DFT results

DFT-r2SCAN predicts that a neutral N vacancy (site 1 of 5) in TaHf5CN5 (P3m1) (36-atom cell) has a mean outward shift of the defect site's first shell of neighbours of -0.070 Å and a largest shift of a host atom of 0.141 Å.
DFT-PBEsol gives monoclinic ordered PdTe0.5S1.5 (Pc) a formation energy of -0.3 eV per atom.
DFT (LDA) gives a 2D form of rhombohedral YCl (yttrium chloride) (R-3m) (1 layer) a density of states within about 0.2 eV of the Fermi level of 1.747 states/eV per atom.
PET-OMat-S (machine-learned potential) predicts that a Nb-for-Hf substitution in scheelite HfGeO4 (1 in 4) has a substitution energy of 3.9 eV.
DFT-PBE predicts that trigonal Ge6SiC (P3m1) has a density of states within about 0.4 eV of the Fermi level of 0.099 states/eV per atom.
SCAN gives the neutral Sb vacancy (site 2 of 4) in a sheet of Ge2Sb4Se3Te5 (28-atom cell, from the pure elements) (remark: doubtful: it includes the strain energy of another functional's geometry) a formation energy of 0.8 eV.
DFT (LDA) gives a vanadium-for-Ti substitution in pre-perovskite PbTiO3 (I4/m) (25% V) a net spin moment of the cell of 0.997 μB and a largest spin moment on one atom of 0.998 μB.
DFT-PBE gives an Ag-for-Zn substitution in rhombohedral ZnSiAs2 (R3m) (1 in 7) a lattice constant a of 3.999 Å, a lattice constant c of 19.71 Å, a mean distance from the doped site to its 4 nearest neighbours of 2.507 Å and a change in volume per atom of 0.839 %.
PET-OMAD-S (machine-learned potential) gives orthorhombic V2HfTa2C5 (vanadium hafnium tantalum carbide) (Immm) a volume of 10 Å³ per atom.
DFT-PBEsol predicts that the neutral B vacancy (site 3 of 3) in monoclinic GaAl2B3N6 (Cm) (36-atom cell) (remark: doubtful: the moment doesn't fit the electron count, so bands are partly filled on this k-mesh) has a calculated widest gap near the Fermi level of 3.338 eV and a calculated gap between filled and empty levels of 0.000 eV.
DFT-PBEsol gives a N-for-O substitution (4-fold site) in orthorhombic LiMnVO4 (lithium manganese vanadium oxide) (Cmcm) (6.25% N) (remark: not the ground state) a net spin moment of the cell of 19 μB and a largest spin moment on one atom of 3.735 μB.
DFT-PBE predicts that a (100) slab of orthorhombic SrCu2O3 (strontium copper oxide) (Pmmn) (4.0 Å film) has an electron affinity of 4.5 eV.
DFT-PBE predicts that a (10-10)-oriented rhombohedral intermetallic CdAl surface (R-3m) (4.3 Å film) (remark: doubtful: it includes the strain energy of another functional's geometry) has a surface energy of 0.5 J/m².
PW91 predicts that cubic intermetallic MnPd2Li (Fm-3m) has a density of states within about 0.2 eV of the Fermi level of 0.299 states/eV per atom, a mean Fermi velocity of 6.164 10⁵ m/s, a spin polarisation near the Fermi level of -9.42 % and a largest spin moment on one atom of 3.752 μB.
RPBE gives rhombohedral ordered Ta0.5Nb0.5C (R-3m) a calculated band gap of 0.0 eV.
HSE06@PBE gives the neutral S vacancy in antifluorite Li2S (48-atom cell) a calculated widest gap near the Fermi level of 2.387 eV and a calculated gap between filled and empty levels of 1.827 eV.
DFT-PBE gives a Zn-for-Cu substitution in monoclinic NaCuO2 (sodium copper oxide) (C2/m) (1 in 6) a lattice constant a of 6.604 Å, a lattice constant b of 2.805 Å, a lattice constant c of 6.161 Å, a mean distance from the doped site to its 4 nearest neighbours of 1.939 Å and a change in volume per atom of 0.454 %.
DFT-PBE predicts that zincblende ZnSe has a volume of 24 Å³ per atom. When it is measured, the volume is 22.55 Å³/atom (diffraction).
DFT-PBEsol predicts that a thin film exposing the (010) face of Cd2SnO4 (cadmium tin oxide) (about 10 Å thick) (remark: doubtful) has a height between the outermost atoms of 8.590 Å.
DFT-PBEsol predicts that NbIrSi (Pnma) has a density of states within about 0.4 eV of the Fermi level of 0.392 states/eV per atom.
PET-OMAD-S+D3(BJ) (machine-learned potential) gives a sheet of ScSbTe3 (P2/m) (2 layers) a cleavage energy of 0.7 J/m².
DFT-PBEsol gives a (100) slab of tetragonal Li2CrF6 (lithium chromium fluoride) (P42/mnm) (9.1 Å film) a surface energy of 0.9 J/m².
SevenNet-l3i5 (machine-learned potential) gives B1 NaCl a volume of 23 Å³ per atom. Experimentally, NaCl (Fm-3m) has a volume of 22.42 Å³/atom (295 K, diffraction).
DFT-PBE gives rhombohedral LiBiO3 (lithium bismuth oxide) (R-3) a density of 6.705 g/cm³, a mean distance to the nearest neighbour of 2.116 Å, a lattice constant a of 5.531 Å, a lattice constant c of 14.80 Å and a mean distance from Bi to its 3 nearest neighbours of 2.119 Å.